According to r2SCAN meta-GGA, monoclinic GaIrO<sub>6</sub>Sr<sub>2</sub> (No. 12) has a density of states within about 0.4 eV of the Fermi level of 0.315 states/eV per atom, a spin polarisation near the Fermi level of -79.27 % and a largest spin moment on one atom of 0.926 μB. According to r2SCAN meta-GGA, a (100) slab of tetragonal In<sub>3</sub>NSb<sub>2</sub> (No. 119) (6.3 Å film) has a surface energy of 0.43 J/m2. According to PBEsol+DMFT, a (010) slab of orthorhombic BaF<sub>8</sub>Mo<sub>2</sub> (No. 71) (4.2 Å film) (remark: not the ground state) has a calculated band gap of 3.23 eV. According to r2SCAN meta-GGA, the (110) surface of Ba5Ag (P4/mmm) (5.9 Å film) has a mean distance to the nearest neighbour of 3.818 Å, a distance between the film's outermost nuclei of 3.171 Å and a shortest distance between two atoms of 3.282 Å. At the DFT (PBEsol) level, a neutral vanadium monovacancy in cubic MnV<sub>3</sub> (No. 223) (32-atom cell) shows a density of states within about 0.4 eV of the Fermi level of 1.099 states/eV per atom. According to SevenNet-0 (machine-learned potential), Ni5Cu6 (C2/m) has a bulk modulus of 172 GPa. According to DFT (PBEsol), a (110) slab of tetragonal Pd<sub>3</sub>Sc<sub>2</sub>Zr (No. 123) (9.1 Å film) has a density of states within about 0.2 eV of the Fermi level of 0.815 states/eV per atom. According to r2SCAN meta-GGA, the (10-10) surface of TiCoAl (P63/mmc) (10.8 Å film) has a calculated band gap of 0.00 eV. According to DFT (PBEsol), a (100) slab of monoclinic HfO<sub>4</sub>V (No. 12) (18.1 Å film) has a surface energy of 1.02 J/m2. At the HSE06 hybrid DFT level, a (100) slab of tetragonal Br<sub>4</sub>InK<sub>3</sub> (No. 139) (16.3 Å film) shows an ionization potential of 5.03 eV. At the DFT (PBEsol) level, Ga on the Al site (6-fold site) in trigonal Al<sub>13</sub>Ba<sub>7</sub> (No. 164) (1 in 26) shows a density of states within about 0.4 eV of the Fermi level of 0.483 states/eV per atom. According to HISS, a (001) slab of orthorhombic tin monosulfide (SnS) (No. 19) (8.3 Å film) has a calculated band gap of 2.03 eV. As measured, bulk SnS (Pnma) has a band gap of 1.01 eV (powder, diffuse reflectance spectroscopy).